r²SCAN gives Mg$_2$GaBi [P4/mmm, no. 123] a cell volume per atom of 22.9 Å^3/atom.

r²SCAN predicts that CrSb$_2$F [I4/mmm, no. 139] has a cell volume per atom of 18.3 Å^3/atom.

r²SCAN predicts that Rb$_4$La$_3$PuO$_8$ [R$\bar{3}$m, no. 166] has a cell volume per atom of 19.4 Å^3/atom.

r²SCAN gives YMg$_2$Pd$_3$ [P4/mmm, no. 123] a cell volume per atom of 17.7 Å^3/atom.

r²SCAN gives CaSiO$_3$ [C2/c, no. 15] a cell volume per atom of 12.5 Å^3/atom. Experiment gives CaSiO3 (P-1) a volume of 13.36 Å³/atom (diffraction).

r²SCAN predicts that Ca$_3$Pd$_4$P$_4$ [Pmmm, no. 47] has a cell volume per atom of 18.2 Å^3/atom.

r²SCAN gives Ti$_5$Fe$_4$Pt [P4/mmm, no. 123] a cell volume per atom of 13.9 Å^3/atom.

r²SCAN predicts that B2Rh3Tb [P6/mmm, No. 191] has a cell volume per atom of 13.1 Å^3/atom.

r²SCAN gives Mn$_3$Cr$_9$S$_{16}$ [R3m, no. 160] a cell volume per atom of 18.4 Å^3/atom.

r²SCAN gives TiW$_3$N$_4$ [Pm$\bar{3}$m, no. 221] a cell volume per atom of 10.0 Å^3/atom.

r²SCAN predicts that TaVGeC [P6$_3$mc, no. 186] has a cell volume per atom of 13.0 Å^3/atom.

r²SCAN gives EuAsO$_2$I [P2$_1$/m, no. 11] a cell volume per atom of 22.2 Å^3/atom.

r2SCAN+rVV10 gives Rb2Sc2NpS6 [C2/m] a cell volume per atom of 27.0 Å^3/atom.

r2SCAN+rVV10 predicts that SrLaAuTe$_3$ [Pnma, no. 62] has a cell volume per atom of 32.1 Å^3/atom.

r²SCAN gives Cs$_2$Pd(NO$_3$)$_4$ [P2$_1$/c, no. 14] a cell volume per atom of 17.5 Å^3/atom.

r2SCAN+rVV10 gives BaSnS$_3$ [C2/c, no. 15] a cell volume per atom of 25.6 Å^3/atom.